Simulation summary

* Ga4AsPSb2 [Pm]: r2SCAN meta-GGA (remark: doubtful: the gap is so narrow that the bands may be inverted) electron effective mass 0.03 mₑ
* Bi2GaIn [R-3m]: vdW-DF-cx lowest zone-center optical phonon frequency (negative if imaginary) 48.81 cm-1
* Sn3S4Se2, sheet, on the lattice of Mo3S4Se2: DFT (PBEsol) average nearest-neighbor distance 2.473 Å, distance between the outermost atomic planes 9.100 Å, average of the 6 shortest interatomic distances from the Sn site 2.791 Å
* sodium bismuth sulfide (NaBiS2) [R-3m]: r2SCAN meta-GGA theoretical direct band gap 1.949 eV; vs experiment: NaBiS2 (alloy, Fm-3m): band gap = 1.4 eV (nanostructure, optical absorption)
* ZrHfN2 [C2], lattice parameters set to HfNbN2 values: r2SCAN meta-GGA average nearest-neighbor distance 2.210 Å, average of the 6 shortest interatomic distances from the Zr site 2.258 Å
* CSi3 [P-4m2]: PET-OMat-S (machine-learned potential) Hill shear modulus 75.67 GPa, Young's modulus E in the Hill approximation 188.6 GPa, elastic modulus C11 202.3 GPa, elastic modulus C12 58.82 GPa, elastic modulus C13 96.11 GPa, elastic modulus C33 216.1 GPa
* HfSSe, 2D form: HSE06 hybrid DFT theoretical energy band gap 1.45 eV
* SnAsF [P3m1]: PBE+D3(BJ) lattice parameter a 3.979 Å, cell parameter along the c axis 4.684 Å, ρ 5.499 g/cm³, average nearest-neighbor distance 2.605 Å
* Pb2Pd2TaSc [R3m]: DFT (PBEsol) (remark: doubtful: it includes the strain energy of another functional's geometry) ΔEf -0.33 eV per atom
* CrNiO3 [R3]: DFT (PBE) net magnetization 0.20 μB/atom
* ZrTa2C3 [C2/m]: DFT-LDA density of states N(E) averaged over approximately EF ± 0.4 eV 0.291 states/eV per atom
* titanium carbide (TiC) [P-6m2]: revPBE (remark: doubtful: it includes the strain energy of another functional's geometry) energy difference ΔE vs. the rock salt (B1) structure 665.4 meV/atom